Calculated properties

compound; symmetry; case; method; remark; result; measured
Nb2TaW8; No. 12; -; HSE06; doubtful: it includes the strain energy of another functional's geometry; heat of formation -0.07 eV atom⁻¹; -
Br4ClCs2GeI; No. 107; -; AM05; doubtful: it includes the strain energy of another functional's geometry; heat of formation -1.36 eV atom⁻¹; -
AuCo2CuSn4; No. 164; -; SevenNet-0 (machine-learned potential); -; softest optical mode frequency at q = 0 (negative if unstable) 52.63 cm⁻¹; -
Na2LaYTe3S; Pm; -; PBEsol; -; bulk modulus K 29 GPa; -
As2CaLaPd2; No. 164; neutral V_Ca, pure-element reservoirs, 24-atom supercell; r2SCAN+SOC; -; formation energy 4.27 eV; -
O12W4Zr; No. 139; Nb_W, 1 out of 8; PET-MAD-S 1.6 (machine-learned potential); -; substitution energy -2.23 eV; -
Zn2SeTe; Cm; S substituting for Te (site 2 of 3), 1 in 9; r2SCANh; -; "theoretical largest energy gap near the Fermi level 1.998 eV; theoretical energy gap between occupied and unoccupied states 1.998 eV"; undoped ZnSe0.5Te0.5 (alloy, F-43m): band gap 2.12 eV
InRh3; No. 59; -; r2SCAN+D3(BJ); -; mean atomic volume 14.9 Å^3/atom; -
KTlCdSnTe4; I222; -; vdW-DF3-opt2; -; harmonic mean of the directional hole effective masses 0.624 m₀; -
(100)-oriented As2BaNbRh surface; No. 119; 6.1 Å thick; HSE06; doubtful: it includes the strain energy of another functional's geometry; E_surf 1.29 J/m2; -
F6InScSn; No. 143; freestanding sheet, 2-layer slab; v2-sregTM; doubtful; electron affinity (EA) 4.81 eV; -
Ta3MoAsP3; Amm2; -; HSE06; -; heat of formation -0.90 eV atom⁻¹; -
(11-20)-oriented ordered Mg2PdGa0.5Al0.5 surface; No. 187; 10.9 Å thick; r2SCAN; -; "average nearest-neighbour interatomic distance 2.654 Å; film thickness measured between the outermost atomic centers 9.054 Å; shortest interatomic distance 2.404 Å"; -
YZr5N6; C2/m; -; PBEsol; -; softest optical mode frequency at q = 0 (negative if unstable) 148.3 cm⁻¹; -
Cd4S4SeSn; No. 8; neutral V_S (site 1 of 4), pure-element reservoirs, 30-atom supercell; HSE06; doubtful: it includes the strain energy of another functional's geometry; formation energy 2.59 eV; -
TiW7; P4/mmm; -; GAM; -; electronic density of states near the Fermi level (within about 0.4 eV) 0.443 states/eV per atom; -
(100)-oriented zircon LuO4V surface; -; 10.5 Å thick; HISS+SOC; -; theoretical smallest valence-to-conduction band gap at the same k-point 5.276 eV; LuO4V (I41/amd): optical gap 3.76 eV (at an unstated temperature, by optical absorption, on a single crystal)
Al3As6BGa2; No. 8; neutral Ga_i, 72-atom host supercell; N12; -; "total spin magnetic moment of the cell 1 μ_B; maximum local spin moment 0.138 μ_B"; -
C5Ti8; No. 166; -; MS-B86bl; -; electronic density of states near the Fermi level (within about 0.4 eV) 0.470 states/eV per atom; -
ordered Ba0.5Ca0.5AgSF; No. 99; -; r2SCAN; -; mean atomic volume 19.1 Å^3/atom; -
Mn4Sb3Sn; No. 187; neutral V_Sb (site 1 of 2), pure-element reservoirs, 32-atom supercell; r2SCAN; doubtful; formation energy 2.28 eV; -
Hf2S8SnTi; No. 12; -; optB88-vdW; -; harmonic mean of the directional hole effective masses 0.672 m₀; -
(110)-oriented In2MgSc3 surface; No. 123; 7.5 Å thick; r2SCAN+rVV10; -; electronic density of states near the Fermi level (within about 0.2 eV) 1.182 states/eV per atom; -
(0001)-oriented Co3Ta surface; No. 194; 8.2 Å thick; HSE06; -; work function Φ 4.69 eV; -